First-principles data

Calculations on Ag2CdSSe3Si (Cm) with an optimally tuned hybrid (PBE-based, with a spin-orbit correction) yield a calculated energy difference ΔEg between the smallest direct and fundamental band gaps using the optimally tuned (OT) hybrid of 0.11 eV. Calculations on AuSiY (P6_3mc) with DFT (PBEsol) yield a mean atomic volume of 19.9 Å³ per atom. Experiment gives it a volume of 20.03 Å³/atom (diffraction). With an optimally tuned hybrid (PBE-based, with a spin-orbit correction), we obtain for As3NbO8 (Pc) a calculated energy difference ΔEg between the smallest direct and fundamental band gaps using the optimally tuned (OT) hybrid of 0.39 eV. Calculations on BaCu2SiS4 (I222) with HSE06 hybrid DFT yield a calculated bandgap energy of 2.07 eV. Calculations on α-Sb2Te3 with rev-vdW-DF2 yield a crystallographic density Dx of 6.35 g/cc, a signed distance to the hull of all other phases (positive above) of -31 meV/atom and a density of states at the Fermi level of 0.00 per eV per atom. When Sb2Te3 (R-3m) is measured, the density is 6.5 g/cm³ (300 K). Calculations on Cr6Re7 (R-3m) with r2SCAN meta-GGA yield a crystallographic density Dx of 15.70 g/cc, a signed distance to the hull of all other phases (positive above) of 94 meV/atom, an energy of cohesion of 5.58 eV/atom and a density of states at the Fermi level of 0.96 per eV per atom. Calculations on Ca2RuH6 (Fm-3m) (temperature: 300) with HSE06 hybrid DFT yield a largest principal value of the lattice thermal conductivity tensor at 300 K (HSE06, phonon BTE) of 17.03 W/(m K), a directionally averaged lattice thermal conductivity κL of the isotopically pure crystal at 300 K from the HSE06 phonon BTE of 18.88 W/(m K), a fractional four-phonon scattering rate Γ4/Γ_tot of heat-carrying phonons at 300 K from the HSE06 Boltzmann transport equation (BTE) of 15.7 %, a Λ50 at 300 K (phonon BTE, HSE06) of 44.8 nm, a lattice thermal conductivity κa at 300 K (Boltzmann transport, HSE06 hybrid functional) of 17.03 W/(m K) and a lattice thermal conductivity κb at 300 K from HSE06 BTE calculations of 17.03 W/(m K). With r2SCAN meta-GGA, we obtain for WFe22B6 (F-43m) an imaginary part of the interband dielectric function averaged over 800–2500 nm of 46.5, a mean absorption cross section per unit volume of a small sphere in water at wavelengths from 700 to 1350 nm of 3.8 μm² per μm³ and a mean absorption cross section per unit volume of a small sphere in water at wavelengths from 400 to 700 nm of 12.9 μm² per μm³. With HSE06 hybrid DFT, we obtain for AgAl2CuS4 (I-4) a calculated direct gap Eg^dir of 2.97 eV. Calculations on tetragonal spinel Cr2CuO4 with r2SCAN+U yield a formation enthalpy of -1.92 eV/atom. As measured, it has a formation enthalpy of -1293.3 kJ/mol (tetragonal, 298 K). With r2SCAN meta-GGA, we obtain for L12 ScPt3 (Pm-3m) a formation enthalpy of -1.12 eV/atom. Experimentally, it has a formation enthalpy of -380 kJ/mol. With r2SCAN meta-GGA, we obtain for the (131) facet of N6TiZr5 (C2/m) a surface energy γ of 1.53 J/m^2. With r2SCAN meta-GGA, we obtain for ZrVF6 (Fm-3m) a Λ50 at 300 K (phonon BTE, r2SCAN) of 4.1 nm and a four-phonon scattering fraction for heat-carrying modes at 300 K from the Boltzmann transport equation with r2SCAN of 25.0 %. Calculations on CaO3Sn2 (Pnma) with HSE06+D3 yield a formation enthalpy of -1.91 eV/atom. Calculations on CaLa2S4 (I-42d) with DD-RSH-CAM with spin-orbit coupling yield a calculated bandgap energy of 3.25 eV. As measured, CaLa2S4 (Th3P4 type, I-43d) has a band gap of 2.7 eV (powder). Calculations on SY2Zn (Cmcm) with r2SCAN meta-GGA yield a net magnetic moment μ of 0.00 μB per atom. With r2SCAN+U, we obtain for CoO6Si2Zn (C2/c) a crystallographic density Dx of 4.16 g/cc and a signed distance to the hull of all other phases (positive above) of 12 meV/atom. Calculations on Al2BeN4Si (I-42m) with r2SCAN meta-GGA yield a crystallographic density Dx of 3.25 g/cc, a signed distance to the hull of all other phases (positive above) of 50 meV/atom and an energy of cohesion of 5.82 eV/atom. Calculations on AlTe (R-3m) with HSE06+D3 yield a formation enthalpy of -0.39 eV/atom. Calculations on Hf2Ni3 (I4/mmm) with r2SCAN+rVV10 yield a shear modulus μ of 61 GPa and a Young's modulus E of 163 GPa. With rev-vdW-DF2, we obtain for Sb2SnTe4 (R-3m) a net magnetic moment μ of 0.00 μB per atom. Calculations on C4RhSc3 (C2/m) with G0W0 from r2SCAN yield a τe at 2 eV (G₀W₀) of 6.7 fs, a G0W0 electron inelastic mean free path at 2 eV of 1.88 nm, a G0W0 electron inelastic mean free path at 5 eV of 0.4 nm, an inelastic lifetime τ of 2 eV holes in the G0W0 approximation of 5.5 fs and a hot-hole inelastic mean free path λh at 2 eV from one-shot GW of 1.9 nm. Calculations on YZr2N3 (P-3m1) (spin-orbit: if heavy) with isotropic Eliashberg theory in r2SCAN yield an isotropic Eliashberg Tc (r2SCAN, SOC-corrected where applicable) of 6.2 K. Calculations on AgO3Te (P2_1/m) with r2SCAN meta-GGA yield a high-frequency dielectric constant ε∞ of 5.02, a lowest optical phonon frequency ω_opt(Γ) of 16 cm-1 and a highest Γ-point phonon frequency including LO–TO splitting of 771 cm-1.